Calculated properties

At the optB88-vdW level, monoclinic CsH2PO4 (space group P2_1/m) shows a length of lattice vector a of 4.932 Å, a b-axis length of 6.256 Å, a c-axis lattice parameter of 7.782 Å and a lattice angle β of 107.82 degrees. As measured, it has a = 7.912, b = 6.383, c = 4.882 Å (295 K, on the paper's own axes).
According to vdW-DF-cx, GdPt (space group Pnma) has a magnetic moment of 3.57 μ_B/atom. Experiment gives GdPt (Pnma) a net moment of 3.35 μB/atom (at 4.2 K, from the spontaneous magnetisation).
At the PBE0 level, K3GdF6 (space group P2_1/c) shows a calculated electronic band gap of 8.99 eV.
According to G0W0 from r2SCAN, plus r2SCAN's shift by spin-orbit coupling, K2Te (space group Fm-3m) (on the r2SCAN+rVV10 structure) has a calculated minimum direct band gap of 3.87 eV.